CrW₄ in R-3m, No. 166, (0001) facet, 9.0 Å thick; DFT (PBE); density of states within about 0.2 eV of the Fermi level 0.939 states/eV per atom
MgTiO3, (0001) film, about 9 Å thick, with Ge for the outermost Ti; DFT (PBE); electron affinity 3.74 eV
ReTi₂B₂ in P4/mbm, No. 127, W at the Re position (W_Re), site fraction 1/6; DFT (PBEsol); density of states within about 0.4 eV of the Fermi level 0.309 states/eV per atom
BiSbTe₃, Sn at the Bi position (Sn_Bi) in a sheet, site fraction 1/4; DFT (r2SCAN) (remark: doubtful: the moment doesn't fit the electron count, so bands are partly filled on this k-mesh); net spin moment of the cell 0.776 μB; largest spin moment on one atom 0.106 μB
beta-Ge3N4 in P63/m; PET-MAD-S 1.6 (machine-learned potential); formation energy -0.19 eV per atom; vs lab value: Ge3N4 (phase not stated): formation enthalpy = -61.9 kJ/mol (298 K)
Ba6SiGeO10 in I-42m; rigid-ion Morse (force field); bulk modulus 61 GPa
Mo₄Ta in I4/m, No. 87, (110) facet, 14.9 Å thick; EAM (force field); surface energy 2.44 J/m²
Mo₂FeAgO₈ in P2, No. 3, neutral Cu interstitial (Cuᵢ), 24-atom simulation cell, with respect to the elemental phases; DFT (PBE) (remark: not the ground state); formation energy 1.13 eV
layered hexagonal AlN in P63/mmc, (0001) surface, 14.6 Å film; HSE06@PBE; calculated smallest direct gap 4.372 eV; vs lab value: AlN (F-43m): smallest direct gap = 5.93 eV (film, spectroscopic ellipsometry)
ordered Cs₀.₅K₀.₅Br, (11-20)-oriented film, ~7 Å thick, outermost Cs replaced by Na; PBE0@PBE; calculated smallest direct gap 5.724 eV
chalcopyrite NaPN₂, (110) facet, 8.8 Å thick; DFT-LDA; electron affinity 2.62 eV
PbSiGe₂ in R3m, No. 160, (11-20) facet, 4.2 Å thick; DFT (PBEsol); calculated band gap 0.29 eV
LiTiO2 in I41/amd, (100) surface, 10.2 Å film; DFT (PBE); work function 2.16 eV
Mg2SnSiN4 in I-4, (100) surface, 11.8 Å film; HSE06@PBE; calculated band gap 0.69 eV
AlIn3P4 in P-43m, neutral In-on-Al antisite, 32-atom cell, from the pure elements; PBEsol+D3 (remark: doubtful: it includes the strain energy of another functional's geometry); formation energy 0.68 eV
antifluorite Li₂Se, (111) facet, 17.2 Å thick; DFT-LDA; ionization energy 4.68 eV
Al2In2PAs2Sb in Cmmm; PET-OMat-S (machine-learned potential); bulk modulus 65 GPa
Al₅Ni₂ in P6₃/mmc, No. 194, Fe at the Ni position (Fe_Ni) (9-fold site), site fraction 1/8; SCAN (remark: doubtful: it includes the strain energy of another functional's geometry); substitution energy 0.78 eV
As4SO2Se3, sheet; HSE06@PBE (remark: doubtful); ionization energy 5.61 eV
ordered Na₀.₅Li₀.₅Ga₄ in C2/m, No. 12; DFT (PBEsol); volume 19.0 Å³ per atom
wurtzite HgTe, (11-20) facet, 11.5 Å thick; r2SCAN+rVV10; electron affinity 4.29 eV; vs lab value: HgTe (F-43m): electron affinity = 5.5 eV
CoCuGeSi in Pmn21, (010) surface, 5.6 Å film; DFT (PBE); density of states within about 0.2 eV of the Fermi level 0.732 states/eV per atom
GaInBi₄Sb₂Te₁₂ in Pm, No. 6; PBE+D3(BJ); mean distance from In to its 6 nearest neighbours 3.012 Å; mean distance from Ga to its 6 nearest neighbours 2.939 Å
Al₃Ga₃AsP₅ in Cm, No. 8; DFT (PBEsol); Vickers hardness (empirical estimate) 7.188 GPa; longitudinal speed of sound in a polycrystal 6.500 km/s; transverse speed of sound in a polycrystal 3.700 km/s; elastic Debye temperature 446.0 K